## sodium lutetium tetrafluoride (space group I4_1/amd)
r2SCAN results
bulk modulus: 83 GPa

## PdPrSi3 (space group I4mm)
r2SCAN results
bulk modulus: 115 GPa

## cubic Sn2K2O3
r²SCAN+rVV10 results
bulk modulus: 30 GPa

## NaBi2InO6 (space group R3)
r2SCAN results
bulk modulus: 107 GPa

## NbLi2NaS4 (space group I-42m)
r2SCAN results
bulk modulus: 28 GPa

## Mo2NiAl2B2 (space group Cmmm)
r2SCAN results
bulk modulus: 224 GPa

## TaCuO3 (space group R-3c)
r2SCAN results
bulk modulus: 236 GPa

## MoMgCa2O6 (space group P2_1/c)
r²SCAN+U results
bulk modulus: 149 GPa

## LiLaF4 (space group I41/a)
r2SCAN results
bulk modulus: 74 GPa

## Mn2LuB6 (space group Immm)
r2SCAN results
bulk modulus: 212 GPa

## PbNaF3 (space group P6_3)
r2SCAN results
bulk modulus: 27 GPa

## TmZn5 (space group P6/mmm)
r2SCAN results
bulk modulus: 95 GPa

## Cs2LiAlSb2 (space group Ibam)
r²SCAN+rVV10 results
bulk modulus: 20 GPa

## KAlSiS4 (space group I222)
r²SCAN+rVV10 results
bulk modulus: 22 GPa

## Ga9Ni7 (space group P-3m1)
r2SCAN results
bulk modulus: 153 GPa

## Sm2VO8P (space group C2/m)
r2SCAN results
bulk modulus: 138 GPa

## LaSeF (space group P63/mmc)
r2SCAN results
bulk modulus: 85 GPa

## Ni4Ho3CaB16 (space group I-4m2)
PBEsol results
bulk modulus: 194 GPa

## MoErC2 (space group Pnma)
r2SCAN results
bulk modulus: 214 GPa

## AlKGeO4 (space group I-4)
r2SCAN results
bulk modulus: 51 GPa

## Cs2SeS (space group Imm2)
r²SCAN+rVV10 results
bulk modulus: 14 GPa

## ScF3 (space group Pnma)
r2SCAN results
bulk modulus: 94 GPa
lab value: ScF3 (Pm-3m): bulk modulus 60 GPa (powder, high-pressure diffraction in silicone oil)

## SbOF (space group P21)
r²SCAN+rVV10 results
bulk modulus: 24 GPa

## Ni2Fe3B4 (space group Immm)
r2SCAN results
bulk modulus: 210 GPa

## InNaTe2 (space group I-42d)
r²SCAN+rVV10 results
bulk modulus: 20 GPa

## ScReB2 (space group Pnma)
r2SCAN results
bulk modulus: 237 GPa

## TaSbO4 (space group P-1)
r2SCAN results
bulk modulus: 82 GPa

## Gd3B2N4 (space group Immm)
r2SCAN results
bulk modulus: 165 GPa

## LiRbO (space group P2_1/m)
r²SCAN+rVV10 results
bulk modulus: 30 GPa

## Ni4BeB4 (space group Immm)
r2SCAN results
bulk modulus: 239 GPa

## Ti3LiN4 (space group R-3m)
r2SCAN results
bulk modulus: 190 GPa

## HfTiO4 (space group C2/c)
r2SCAN results
bulk modulus: 233 GPa
lab value: HfTiO4 (columbite-type (alpha-PbO2), disordered cations, Pbcn): bulk modulus 147 GPa (ceramic, 300 K, high-pressure x-ray diffraction)